formula  space group  case  method  remark  result  measured
Zn2HgCdTeSe3  Cm  -  DFT (r2SCAN)  -  calculated band gap Eg 0.65 eV  -
PdNb2  P4/nmm  pressurized to 2 GPa  DFT-PBEsol  -  lowest zone-centre optic mode frequency (negative when imaginary) 72.48 cm-1  -
IrLiTl2Cl6  I4/m  -  HSE12s  -  elastic stiffness constant C13 23.52 GPa; elastic stiffness constant C33 24.85 GPa; elastic stiffness constant C44 8.13 GPa; Voigt-Reuss-Hill Poisson ratio ν_VRH 0.375; longitudinal sound velocity vl (polycrystalline) 2.499 km/s; isotropic aggregate VS 1.117 km/s  -
Mg4S2SeTe  C2/m  -  DFT (r2SCAN)  -  average volume per atom 20.5 Å³ per atom  -
osmium monoboride (OsB)  I41md  -  DFT (r2SCAN)  -  phonon resistivity ρph perpendicular to c at T = 300 K 24.24 μΩ cm; phonon-induced electrical resistivity in the c direction at 300 K 21.19 μΩ cm; λe-ph 0.589; mean free path le of conduction electrons at 300 K 4.662 nm  -
Cd2GeSiP4  I-4  -  SOGGA  doubtful  me* 0.31 m_e  -
InGaTe2  Pmn21  -  DFT-PBEsol  -  mass per unit volume 6.512 g/cc; nearest-neighbor distance averaged over all atoms 2.740 Å; cell length a 4.292 Å; unit-cell edge length b 11.33 Å; c-axis length 4.612 Å; average nearest-neighbor distance at the 3-coordinate Te site 2.817 Å  -
Ni3In  I4/mmm  -  hybrid DFT (HSE06)  -  bulk elastic modulus 166 GPa  -
CuAlTe2  I-42d  -  TM  -  average volume per atom 26.7 Å³ per atom  -
SnWMoS6  Cm  +1% uniaxial strain along [010]  r²SCAN+D3(BJ)  -  distance from S to its farthest first-shell neighbor 2.625 Å; mean strain normal to the load axis -0.169 %  -
bismuth oxytelluride (Bi2O2Te)  I4/mmm  under uniaxial strain of +2% in the [001] direction  r²SCAN+D3(BJ)  -  average volume per atom 20.2 Å³ per atom  -
MgCa3O4  Cmmm  under uniaxial strain of +1.6% in the [001] direction  DFT (r2SCAN)  -  static dielectric constant ε0 19.9  MgCa3O4 (alloy, Fm-3m): static permittivity 10 (film, 15 nm, capacitance-voltage)
ReSTe  F-43m  -  DFT (LDA)  doubtful: it includes the strain energy of another functional's geometry  ΔHf -0.47 eV/atom  -
cubic titanium trialuminide  -  -  optB86b-vdW  -  density of electronic states g(E) within roughly 0.2 eV on either side of the Fermi level 0.596 states/eV per atom; Fermi velocity averaged over the Fermi surface 5.110 10⁵ m/s  -
RuNa2ClBr5  I4mm  -  DFT (r2SCAN)  -  total magnetic moment per atom 0.22 Bohr magnetons per atom  -
InSbO3  Pna21  -  DFT (r2SCAN)  -  one-third of the trace of the high-frequency dielectric tensor 4.008; orientationally averaged refractive index in the long-wavelength limit 2.002  -
Ni6Ru3WMo2  C2/m  -  RPA@r²SCAN  -  ΔHf 0.00 eV/atom  -
GaHg3Sr  I4mm  -  r²SCAN+D3(BJ)  -  ΔHf -0.38 eV/atom  -
AgK3Rb2O2Te  Pmm2  biaxially strained by +1% in the (100) plane  MACE-MPA-0 (machine-learned potential)  -  energy relative to the unstrained structure 0.993 meV atom⁻¹; average of the two in-plane principal stresses (tension taken as positive) 0.477 GPa  -
PbSnIn8  C2/m  -  DFT-PBEsol  -  calculated band gap Eg 0.00 eV  -
GaBrI2  P-1  pressurized to 8 GPa  r²SCAN+D3(BJ)  -  lowest zone-centre optic mode frequency (negative when imaginary) 46.02 cm-1  -
IrLaGeN  P4/nmm  -  DFT-PBEsol  -  calculated band gap Eg 0.00 eV  -
InTi2Si  P4/mmm  -  LAK  doubtful  Fermi velocity averaged over the Fermi surface 3.630 10⁵ m/s  -
PtIr2Ti3  P4/mmm  biaxially strained by -1.2% in the (001) plane  mBEEF  -  calculated band gap Eg 0.00 eV  -